{"formula": "rhombohedral Pb2CGe", "sg": "R3m, no. 160", "xc": "PBE", "volume [Å³ per atom]": 26}
{"formula": "WMoS3Se", "sg": "P3m1", "case": "-0.8% biaxial strain in the (0001) plane", "xc": "GFN1-xTB (tight binding)", "remark": "doubtful: it relaxed to a cell whose proportions differ from the given one's by over 8%", "volume [Å³ per atom]": 17}
{"formula": "TiO2-B", "observed": "TiO2 (P42/mnm): volume 10.41 Å³/atom (diffraction)", "xc": "LDA", "volume [Å³ per atom]": 12}
{"formula": "rhombohedral PbSnCSe", "sg": "R3m, no. 160", "case": "external pressure of 2 GPa", "xc": "r2SCAN", "volume [Å³ per atom]": 26}
{"formula": "orthorhombic Ag3Cu4Al5", "sg": "Cmm2, no. 35", "xc": "SevenNet-0 (machine-learned potential)", "volume [Å³ per atom]": 15}
{"formula": "hexagonal PtPb", "sg": "P6_3/mmc, no. 194", "case": "(10-10) biaxial strain, ε = -0.5%", "observed": "unstrained PtPb (P63/mmc): volume 21.49 Å³/atom (diffraction)", "xc": "PBE", "volume [Å³ per atom]": 23}
{"formula": "trigonal WMoTe4", "sg": "P-3m1, no. 164", "xc": "vdW-DF-cx", "volume [Å³ per atom]": 25}
{"formula": "monoclinic YLuSi2O7", "sg": "C2, no. 5", "case": "(001) biaxial strain, ε = -1.5%", "xc": "PBE", "volume [Å³ per atom]": 13}
{"formula": "orthorhombic Pb2HfTiO6", "sg": "Pmm2, no. 25", "xc": "PBEsol", "volume [Å³ per atom]": 13}
{"formula": "tetragonal CsPbF3", "sg": "I4/mcm, no. 140", "observed": "CsPbF3 (Pm-3m): volume 21.77 Å³/atom (diffraction)", "xc": "SevenNet-0 (machine-learned potential)", "volume [Å³ per atom]": 23}
{"formula": "GeBi2Te4", "sg": "I-4m2", "observed": "GeBi2Te4 (R-3m): volume 29.61 Å³/atom (diffraction)", "xc": "PET-OMat-S (machine-learned potential)", "volume [Å³ per atom]": 34}
{"formula": "monoclinic HfZrO4", "sg": "Pc, no. 7", "case": "ε_[001] = +1%, uniaxial", "xc": "PBE", "volume [Å³ per atom]": 11}
{"formula": "rhombohedral Tb2V5Co6Ni6", "sg": "R-3m, no. 166", "xc": "PBE", "volume [Å³ per atom]": 13}
{"formula": "monoclinic ScInAl2N4", "sg": "Pm, no. 6", "case": "(100) biaxial strain, ε = +0.5%", "xc": "SevenNet-l3i5+D3(BJ) (machine-learned potential)", "volume [Å³ per atom]": 12}
{"formula": "orthorhombic ScTi3C4", "sg": "Cmmm, no. 65", "case": "(010) biaxial strain, ε = -3%", "xc": "PBE", "volume [Å³ per atom]": 10}
{"formula": "trigonal CoCuSnBi", "sg": "P3m1, no. 156", "xc": "PBE", "volume [Å³ per atom]": 19}
{"formula": "monoclinic CdSnGe2O7", "sg": "C2, no. 5", "xc": "PBEsol", "volume [Å³ per atom]": 13}
{"formula": "C", "sg": "Fd-3m", "case": "-1% uniaxial strain along [110]", "observed": "unstrained C (Fd-3m): volume 5.67 Å³/atom (303 K, diffraction)", "xc": "SevenNet-0 (machine-learned potential)", "volume [Å³ per atom]": 6}
{"formula": "cubic InAs", "sg": "F-43m, no. 216", "case": "ε_[001] = -2%, uniaxial", "observed": "unstrained InAs (F-43m): volume 27.79 Å³/atom (diffraction)", "xc": "PBEsol", "volume [Å³ per atom]": 28}
{"formula": "monoclinic GeSn5N8", "sg": "Pm, no. 6", "xc": "PET-MAD-S 1.6 (machine-learned potential)", "volume [Å³ per atom]": 16}
{"formula": "SnSi3Ge4", "sg": "P3m1", "xc": "GFN1-xTB (tight binding)", "volume [Å³ per atom]": 24}
{"formula": "hexagonal MoNbSe4", "sg": "P-6m2, no. 187", "xc": "PBE+D3(BJ)", "volume [Å³ per atom]": 20}
{"formula": "orthorhombic SnHfSi2O8", "sg": "Imm2, no. 44", "xc": "r2SCAN", "volume [Å³ per atom]": 10}
{"formula": "Bi3Te2Se", "sg": "P3m1", "case": "-2.4% biaxial strain in the (0001) plane", "xc": "GFN1-xTB (tight binding)", "volume [Å³ per atom]": 29}